DFT results

With r2SCAN+rVV10, we obtain for CaLu2ZrTe6 (space group C2/m) a bulk modulus B of 32 GPa. With r2SCAN+rVV10, we obtain for H4Si2C2OF2 (space group Imm2, orthorhombic) a bulk modulus B of 23 GPa. Calculations on an interstitial hydrogen atom (H(i)) in HgAl2F6 (space group Fd-3m, cubic) with the study of a defect (r2SCAN+rVV10, against HSE06's band edges) yield a formation energy of the defect with the Fermi level at mid-gap, under growth conditions that favour it of 2.43 eV. Calculations on TlGa2N3 (space group Cmc21, orthorhombic) with G0W0 from r2SCAN (with r2SCAN's spin-orbit coupling added) yield a calculated E_g^dir (G0W0+SOC) of 1.28 eV and a calculated offset of the smallest direct gap above the band gap in G0W0 with SOC of 0.00 eV. With DFT (r2SCAN), we obtain for Cu5AlS4 (space group I-4, tetragonal) a high-frequency dielectric constant ε_∞ (r2SCAN) of 6.21. With DFT (r2SCAN), we obtain for Ba18Y11Mo6SbO54 (space group P-1, triclinic) an E_form of -3.13 eV per atom. With DFT (r2SCAN), we obtain for half-Heusler MgCuBi (space group F-43m) a density of 7.66 g/cc, an energy of cohesion of 2.78 eV per atom and a N(E_F) of 0.15 per eV per atom. With a learned potential, on a structure that the potential relaxed and DFT didn't, we obtain for La3NdNi4 (space group P3m1, trigonal) a V_MLIP (MLIP-relaxed geometry, not DFT-relaxed) of 24.91 A^3/atom, an E_f (MLIP energy and geometry, not DFT-relaxed) of -0.232 eV per atom and a ML-potential decomposition energy (negative if stable, structure relaxed by the potential and not by DFT) of 75 meV/atom. Calculations on ScZr2Co (space group Pnma, orthorhombic) with DFT (r2SCAN) yield a density of 5.89 g/cc, a ΔE vs. competing phases of 67 meV/atom, an energy of cohesion of 5.13 eV per atom and a N(E_F) of 0.87 per eV per atom. With DFT (r2SCAN), we obtain for the (110) surface plane of cubic SrNbO3 a vacuum work function of 2.86 eV. With DFT (r2SCAN), we obtain for CaAuH (space group Cmcm, orthorhombic) an E_form of -0.62 eV per atom. Calculations on the (100) surface plane of Ba4Sr2C9 (space group C2/m, monoclinic) with r2SCAN+rVV10 yield a surface energy γ of 0.74 J/m². With DFT (PBEsol), we obtain for Y4Hf5N10 (space group R-3m, rhombohedral) a density of 9.13 g/cc, a ΔE vs. competing phases of 100 meV/atom and a N(E_F) of 0.13 per eV per atom. Calculations on Th5Ag2Bi (space group I4/mcm, tetragonal) with DFT (r2SCAN) yield a bulk modulus B of 75 GPa. Calculations on MnCoNiGa (space group I-4m2, tetragonal) with DFT (r2SCAN) yield a density of 8.30 g/cc, a ΔE vs. competing phases of 156 meV/atom, an energy of cohesion of 4.08 eV per atom and a N(E_F) of 0.41 per eV per atom. With DFT (r2SCAN), we obtain for an interstitial helium atom (He(i)) in HfAs2O7 (space group P21, monoclinic) (remark: in a cell of 20 atoms) an interstitial helium binding energy of -0.04 eV and a volume change on inserting one He atom of 2.9 Å³. Calculations on Ti4C3N (space group I4/mmm) with DFT (r2SCAN) yield an atomic volume of 9.9 A^3/atom. Calculations on Ni4Zn2AlGe (space group Pmmm, orthorhombic) with RPA on RPBE's orbitals, for r2SCAN's lowest face yield an E_surf (RPA) of 1.51 J/m². With DFT (r2SCAN), we obtain for Li7Pt2Ag9Sn6 (space group P3m1, trigonal) an elastic shear modulus of 22 GPa and a tensile modulus of 59 GPa. Calculations on KCu4S3 (space group P4/mmm) with DFT (r2SCAN) yield a magnetization M of 0.00 μB/atom. With r2SCAN+rVV10, we obtain for LiCd2AlS4 (space group Pmn21) a density of 3.62 g/cc and an energy of cohesion of 3.66 eV per atom. Calculations on In2HfBr6 (space group Fm-3m, cubic) with hybrid DFT (HSE06) yield a calculated smallest direct band-gap energy E_g,dir of 4.06 eV. With optB86b-vdW, we obtain for Ga3IO8 (space group P2, monoclinic) an atomic volume of 10.5 A^3/atom. Calculations on Na2HgTe (space group Fm-3m) with hybrid DFT (HSE06) yield a calculated E_g of 1.12 eV. Calculations on Cs2O2 (space group Immm) with r2SCAN+rVV10 yield a magnetization M of 0.00 μB/atom. With hybrid DFT (HSE06), we obtain for Cs2Sn2Te3 (space group I213, cubic) a calculated smallest direct band-gap energy E_g,dir of 1.28 eV and a calculated band gap in the presence of spin-orbit coupling of 0.98 eV. Calculations on pyrochlore-type La2Zr2O7 with DFT (r2SCAN) yield a magnetization M of 0.00 μB/atom. Calculations on Ac3Cu4Ge4 (space group Immm, orthorhombic) with DFT (r2SCAN) yield a density of 8.50 g/cc, a ΔE vs. competing phases of 0 meV/atom, an energy of cohesion of 4.40 eV per atom and a N(E_F) of 0.37 per eV per atom. With DFT (r2SCAN), we obtain for Nb2S3 (space group P63/mmc) an atomic volume of 18.5 A^3/atom. With DFT (r2SCAN), we obtain for the (10-1) surface plane of Rh2Ir2Si3As (space group Pc, monoclinic) a surface energy γ of 1.58 J/m². Measurements on MgAu2F8 (P21/c) find a volume of 14.02 Å³/atom (diffraction). Calculations on MgAu2F8 (space group P21/c) with DFT (r2SCAN) yield an atomic volume of 13.9 A^3/atom. Calculations on AlGe3Te5 (space group P3m1, trigonal) (no spin) with r2SCAN+rVV10 yield an atomic volume of 27.4 A^3/atom.